First-principles data

Task: estimate the DFT-r2SCAN result for Nb substituting for Mn in MnSn2 (space group I4/mcm) (1 in 8) (remark: doubtful).
Answer: ΔE$_{sub}$ -0.2 eV

Task: estimate the DFT-HSE06 result for the neutral V$_\text{S}$ defect (next to 1 Pt and 2 Sn) in a sheet of Sn$_2$PtS$_6$ (27-atom supercell, elemental reference states).
Answer: formation energy 1.8 eV

Q: What does SOGGA give for the O$_\text{C}$ defect (site 1 of 2) in TaNb$_2$CN$_2$ (space group P3m1) (1 of 8 replaced)?
A: The N(E) within ~0.4 eV of E$_F$ is 0.302 states/eV per atom.

Q: What does DFT-PBEsol give for AmAs (space group Fm-3m)?
A: The N(E) within ~0.4 eV of E$_F$ is 2.264 states/eV per atom, the spin polarization ratio near the Fermi energy is 93.32 %, the VRH shear modulus G is 44.06 GPa, the Young's modulus (Voigt–Reuss–Hill average) is 110.3 GPa, the c$_{11}$ is 197.8 GPa and the c$_{12}$ is 12.19 GPa.

Task: estimate the DFT-r2SCAN result for a (010)-oriented surface of IrSi (space group P2$_1$/c) (11.4 Å thick).
Answer: electron work function 4.7 eV
In the lab, IrSi (Pnma) shows a work function of 5.08 eV (photoemission in UHV).

Q: What does DFT-HSE06 give for a (110)-oriented surface of Au$_2$AgAl (space group P4/mmm) (8.7 Å thick)?
A: The electron work function is 4.6 eV.

Q: What does HSEsol give for MnHgTe2 (space group R-3m)?
A: The magnetic moment per atom is 0.8 μ_B/atom.

Task: estimate the DFT-r2SCAN result for a 2D sheet of SnPt$_3$S$_8$ (space group P2/m) (number of layers: 1) (remark: doubtful: it includes the strain energy of another functional's geometry).
Answer: heat of formation -0.5 eV/atom

Q: What does HSE06+D3(BJ) give for P substituting for Se (next to 1 Hf and 2 Ta) in TiHf2TaSe8 (space group C2/m) (1 in 24)?
A: The N(E) within ~0.4 eV of E$_F$ is 0.254 states/eV per atom.

Task: estimate the PET-MAD-S 1.6 (machine-learned potential) result for the neutral Ge$_\text{Ir}$ defect (10-fold site) in TiIrGe (space group P$\bar{6}$2c) (36-atom supercell, elemental reference states).
Answer: formation energy 1.9 eV

Task: estimate the HISS result for the As$_\text{Ge}$ defect (site 3 of 5) in Ge$_5$Si$_2$C (space group Pm) (1 of 20 replaced) (remark: doubtful: a missing or small moment may come from starting with too little spin, or none).
Answer: N(E) within ~0.4 eV of E$_F$ 0.108 states/eV per atom

Q: What does DFT-PBEsol give for In3NSb2 (space group I-4m2)?
A: The N(E) within ~0.4 eV of E$_F$ is 0.293 states/eV per atom.

Task: estimate the DFT-PBEsol result for the neutral V$_\text{Se}$ defect in Sr$_3$SSe$_2$ (space group Immm) (30-atom supercell) (remark: doubtful).
Answer: total magnetic moment per cell 0.145 Bohr magnetons and highest spin magnetic moment among all atomic sites 0.003 Bohr magnetons

Task: estimate the MACE-MPA-0 (machine-learned potential) result for Al₄GaInSc₆N₁₂ (space group No. 8).
Answer: compression modulus 151 GPa

Task: estimate the DFT-PBEsol result for ScNiPt$_4$ (space group Cmmm).
Answer: N(E) within ~0.4 eV of E$_F$ 0.818 states/eV per atom

Q: What does OFR2 give for the neutral V$_\text{In}$ defect in Ti$_3$In (space group Pm$\bar{3}$n) (32-atom supercell)?
A: The N(E) within ~0.4 eV of E$_F$ is 1.455 states/eV per atom.

Q: What does DFT-HSE06 give for a (10$\bar{1}$0)-oriented surface of Pb$_3$Sn$_3$S$_2$Se$_4$ (space group P$\bar{3}$m1) (7.3 Å thick) (remark: doubtful: it includes the strain energy of another functional's geometry)?
A: The specific surface energy is 0.2 J m-2.

Task: estimate the DFT-HSE06 result for the N$_\text{O}$ defect (site 3 of 3) in Na$_2$TeO$_3$ (space group P2$_1$/c) (1 of 24 replaced).
Answer: theoretical widest gap in the density of states around E$_F$ 2.284 eV, theoretical energy gap between occupied and unoccupied states 2.085 eV, total magnetic moment per cell 1 Bohr magnetons and highest spin magnetic moment among all atomic sites 0.671 Bohr magnetons

Q: What does DFT-HSE06 give for the (100) surface of Cs2MoOCl5 (space group I4mm) (7.2 Å film)?
A: The specific surface energy is 0.1 J m-2.

Q: What does DFT-r2SCAN give for a (001)-oriented surface of Ru$_2$CoAl$_2$ (space group I4/mmm) (14.0 Å thick)?
A: The specific surface energy is 1.3 J m-2.

Q: What does DFT (LDA) give for a (10$\bar{1}$0)-oriented surface of wurtzite LiBr (7.2 Å thick)?
A: The ionization energy is 7.6 eV.

Q: What does r²SCAN+D3(BJ) give for As substituting for Se (site 3 of 3) in Li2Ta2Se3S (space group P3m1) (1 in 12)?
A: The theoretical widest gap in the density of states around E$_F$ is 0.746 eV and the theoretical energy gap between occupied and unoccupied states is 0.000 eV.

Task: estimate the TM result for a sheet of SnGeSe2 (space group P21/m) (2 layers).
Answer: theoretical bandgap energy 1.1 eV

Q: What does r²SCAN+SOC give for the neutral Se$_\text{In}$ defect in Ta$_2$InSe$_2$S$_2$ (space group Cm) (35-atom supercell, elemental reference states) (remark: doubtful: it includes the strain energy of another functional's geometry)?
A: The formation energy is 0.6 eV.